We ran hybrid DFT (HSE06) on RbTlS in #156 and found that its cell length a is 4.361 Å, its c lattice constant is 6.426 Å, its volumetric mass density is 5.051 g/cc, its average nearest-neighbor distance is 2.989 Å and its shortest interatomic distance is 2.885 Å. When the (11-20) facet of ordered Cd0.6Hg0.4S0.4Te0.6 in #160 (6.6 Å film) is calculated with DFT (r2SCAN), the ionization potential is 5.5 eV. When substitutional gold on the zinc site (Au_Zn) (site 1 of 2) in monoclinic zinc diarsenide (1 in 16) is calculated with DFT-PBEsol, the energy of substitution is 0.8 eV. When ordered Ba0.25Sr0.75S in #123 is calculated with DFT-PBEsol, the harmonic average of the effective mass of holes over crystal directions is 0.515 m₀, the Voigt–Reuss–Hill shear modulus is 31.48 GPa, the E_Hill is 78.32 GPa, the elastic modulus C11 is 90.36 GPa and the elastic modulus C12 is 44.30 GPa. Measurements on Fe3Pt (Pm-3m) find a = 3.75 Å (L12 cubic, 300 K). When L12-ordered Fe3Pt is calculated with DFT-PBEsol, the cell length a is 3.672 Å, the volumetric mass density is 12.16 g/cc, the average nearest-neighbor distance is 2.596 Å and the average distance d_avg from Pt to the 12 nearest atoms is 2.596 Å. When neutral antisite germanium on the platinum sublattice (Ge_Pt) (5-fold site) in La2Pt3InGe4 in #115 (30-atom cell, from the pure elements) is calculated with hybrid DFT (HSE06) (remark: doubtful: it includes the strain energy of another functional's geometry), the defect formation enthalpy ΔH_f is 2.2 eV. When the (001) facet of Sc4TiSb5 in #139 (14.4 Å film) is calculated with vdW-DF2 (remark: doubtful: it includes the strain energy of another functional's geometry), the surface energy σ is 0.4 J/m². When the (11-20) facet of AlSnO3 in #162 (5.0 Å film) is calculated with DFT (r2SCAN), the average nearest-neighbor distance is 1.858 Å, the film thickness measured between the outermost atomic centers is 4.115 Å and the shortest interatomic distance is 1.770 Å. We ran GW (G₀W₀@r2SCAN) on monoclinic LaTaO4 in P21/c and found that its calculated maximum bandgap in the neighbourhood of the Fermi energy is 5.174 eV and its calculated electronic gap between occupied and empty levels is 5.174 eV. When WMoAl2 in P4mm is calculated with hybrid DFT (HSE06), the density of states N(E) averaged over approximately E_F ± 0.2 eV is 0.320 states/eV per atom and the average electron speed at the Fermi level is 5.909 10⁵ m/s. We ran DFT (r2SCAN) on the (110) facet of CoPd3 in #123 (5.7 Å film) and found that its average nearest-neighbor distance is 2.596 Å, its film thickness measured between the outermost atomic centers is 3.884 Å and its shortest interatomic distance is 2.525 Å. When the (010) facet of CuSnBiTe3 in #11 (8.5 Å film) is calculated with hybrid DFT (HSE06) (remark: doubtful: this k-mesh is coarse for a metal), the ionization potential is 5.2 eV. We ran hybrid DFT (HSE06) on the (100) facet of Sr2SnSb2 in #127 (4.1 Å film) (remark: doubtful: it includes the strain energy of another functional's geometry) and found that its surface energy σ is 0.6 J/m². When K2PbSnAs2 in #156 is calculated with hybrid DFT (HSE06), the E_form is -0.4 eV atom⁻¹. When a neutral rhodium self-interstitial (Rh_i) in La2YRh4Sb3 in #115 (30-atom cell, from the pure elements) is calculated with optPBE-vdW (remark: doubtful: it includes the strain energy of another functional's geometry), the defect formation enthalpy ΔH_f is -0.2 eV. When a free-standing 2D crystal of MnCoO4 in #12 (1 layer) is calculated with HISS (remark: doubtful: this k-mesh is coarse for a metal), the conduction band minimum below the vacuum level is 6.7 eV. We ran hybrid DFT (HSE06) on the (110) surface of Ti4NiZn in P4/mmm (8.4 Å film) (remark: doubtful: the cells may be in different spin or electronic states, so their differences needn't come from the stated change) and found that its WF is 4.0 eV. We ran DFT (r2SCAN) on substitutional cobalt on the palladium site (Co_Pd) in 1T-palladium ditelluride (1 in 9) and found that its density of states N(E) averaged over approximately E_F ± 0.4 eV is 0.445 states/eV per atom. We ran PET-OMAD-S (machine-learned potential) on La3MoW2N6 in #12 and found that its E_form is -1.0 eV atom⁻¹. When a neutral vacancy on the silver sublattice (V_Ag) (site 1 of 7) in AuAg14Bi in #38 (32-atom cell, from the pure elements) is calculated with BLYP (remark: doubtful: it includes the strain energy of another functional's geometry), the defect formation enthalpy ΔH_f is 0.2 eV. We ran hybrid DFT (HSE06) on substitutional yttrium on the magnesium site (Y_Mg) in MgVO2 in #12 (1 in 8) (remark: doubtful: it includes the strain energy of another functional's geometry) and found that its energy of substitution is 1.8 eV. We ran DFT (LDA) on IrNiO4 in #13 and found that its total magnetic moment per atom is 0.0 μB per atom. We ran DFT (LDA) on a neutral vacancy on the selenium sublattice (V_Se) (next to 2 Al and 1 Sb) in AlSbSe4 in #12 (36-atom cell, from the pure elements) (remark: doubtful: it includes the strain energy of another functional's geometry) and found that its defect formation enthalpy ΔH_f is 0.0 eV. When substitutional gold on the platinum site (Au_Pt) (11-fold site) in Pt2Ge in #157 (1 in 18) is calculated with DFT (r2SCAN), the cell length a is 6.672 Å, the c lattice constant is 3.625 Å, the doped-site bond distance d_avg, averaged over the 11 nearest neighbours is 2.876 Å and the change in cell volume per atom is 0.623 %.